Computed values

crystal, symmetry, case, method, remark, result, expt.
Sr3HfSnO7, I4mm, -, GGA-PBEsol, -, a-axis lattice constant 4.083 Å; c 20.64 Å; density 6.484 g/cc; average nearest-neighbor distance 2.166 Å, -
In3GaSe3S, P3m1, -2% isotropic strain within the (0001) plane, r2SCAN+D3(BJ), -, a-axis lattice constant 3.834 Å; c 16.83 Å; density 5.295 g/cc; average nearest-neighbor distance 2.550 Å; min. In–1NN distance 2.512 Å; longest In bond length in the first coordination shell 2.782 Å, -
tin(II) sulfide, Pnma, -1% uniaxial deformation along [001], GGA-PBEsol, -, a-axis lattice constant 11.14 Å; unit-cell edge length b 4.002 Å; c 4.184 Å; density 5.368 g/cc; average nearest-neighbor distance 2.625 Å; min. Sn–1NN distance 2.625 Å, "SnS (Pnma): a = 11.2, b = 3.987, c = 4.334 Å (diffraction, on the paper's own axes); unstrained SnS (orthorhombic, Pnma): density 5.22 g/cm³ (298 K)"
PtSSe, C2/m, -1.5% uniaxial deformation along [001], PBE+D3(BJ), -, a-axis lattice constant 11.62 Å; unit-cell edge length b 3.683 Å; c 6.250 Å; density 9.023 g/cc; average nearest-neighbor distance 2.427 Å; min. S–1NN distance 2.377 Å, -
SrCr2As2O8, P1, -, PBE+U, -, a-axis lattice constant 5.334 Å; unit-cell edge length b 5.343 Å; c 8.214 Å, -
pseudobrookite ferric titanate, -, -, GGA-PBEsol, -, a-axis lattice constant 3.713 Å; unit-cell edge length b 9.867 Å; c 9.827 Å; density 4.420 g/cc; average nearest-neighbor distance 1.911 Å; min. Ti–1NN distance 1.874 Å, "a = 3.732, b = 9.812 Å (pseudobrookite, orthorhombic, Fe/Ti disordered, single crystal, Cmcm setting, diffraction, on the paper's own axes), density 4.39 g/cm³ (pseudobrookite)"
GdScO3, Pnma, -, GGA-PBEsol, -, a-axis lattice constant 5.726 Å; unit-cell edge length b 7.909 Å; c 5.453 Å; density 6.730 g/cc; average nearest-neighbor distance 2.119 Å; min. Gd–1NN distance 2.249 Å, "a = 5.481, c = 7.929 Å (orthorhombic perovskite, Pbnm setting, on the paper's own axes), density 6.638 g/cm³ (perovskite, from unit-cell volume)"
Nb4AsP3, C2, +1% isotropic strain within the (010) plane, GGA-PBEsol, -, a-axis lattice constant 4.785 Å; unit-cell edge length b 11.26 Å; c 4.785 Å; density 6.953 g/cc; average nearest-neighbor distance 2.534 Å; min. Nb–1NN distance 2.514 Å, -
MgZn3O4, P3m1, -2.4% isotropic strain within the (11-20) plane, GGA-PBEsol, -, a-axis lattice constant 3.217 Å; c 20.23 Å; density 5.083 g/cc; average nearest-neighbor distance 1.961 Å; min. Zn–1NN distance 1.963 Å; longest Zn bond length in the first coordination shell 1.980 Å, -
MoP, P-6m2, -3% biaxial strain in the (0001) plane, GGA-PBEsol, -, a-axis lattice constant 3.113 Å; c 3.242 Å; density 7.746 g/cc; average nearest-neighbor distance 2.420 Å; min. Mo–1NN distance 2.420 Å; longest Mo bond length in the first coordination shell 2.420 Å, "unstrained MoP (P-6m2): density 7.34 g/cm³; unstrained MoP (hP2, P-6m2): a = 3.23 Å"
Sr3Hf2SnO9, P4/mmm, under an applied pressure of 7.5 GPa, r²SCAN, -, a-axis lattice constant 4.045 Å; c 12.09 Å; density 7.408 g/cc; average nearest-neighbor distance 2.181 Å; min. Sn–1NN distance 1.996 Å; longest Sn bond length in the first coordination shell 2.023 Å, -
ScInGa2O6, R3, +1.5% isotropic strain within the (0001) plane, r²SCAN, -, a-axis lattice constant 5.304 Å; c 13.63 Å; density 5.930 g/cc; average nearest-neighbor distance 1.987 Å; min. In–1NN distance 2.131 Å; longest In bond length in the first coordination shell 2.264 Å, -
MnFe6Pt2Pd, P4mm, -0.5% uniaxial deformation along [001], GGA-PBEsol, -, a-axis lattice constant 2.712 Å; c 16.73 Å; density 11.96 g/cc; average nearest-neighbor distance 2.519 Å; min. Mn–1NN distance 2.389 Å; longest Mn bond length in the first coordination shell 2.397 Å, -
InGaAs2, Cm, -1.2% uniaxial deformation along [100], GGA-PBE, -, a-axis lattice constant 21.70 Å; unit-cell edge length b 4.243 Å; c 7.305 Å; density 5.235 g/cc; average nearest-neighbor distance 2.530 Å; min. As–1NN distance 2.463 Å, -
CrMoN2, P-3m1, -0.75% biaxial strain in the (11-20) plane, GGA-PBE, doubtful, a-axis lattice constant 2.782 Å; c 5.355 Å; density 8.089 g/cc; average nearest-neighbor distance 2.062 Å; min. Mo–1NN distance 2.156 Å; longest Mo bond length in the first coordination shell 2.160 Å, -
Li2SrNb2O7, I4/mmm, +2% isotropic strain within the (001) plane, GGA-PBEsol, -, a-axis lattice constant 4.028 Å; c 17.53 Å; density 4.664 g/cc; average nearest-neighbor distance 2.039 Å; min. Sr–1NN distance 2.755 Å; longest Sr bond length in the first coordination shell 2.848 Å, "unstrained Li2SrNb2O7 (I4/mmm): a = 3.958, c = 18.011 Å (diffraction)"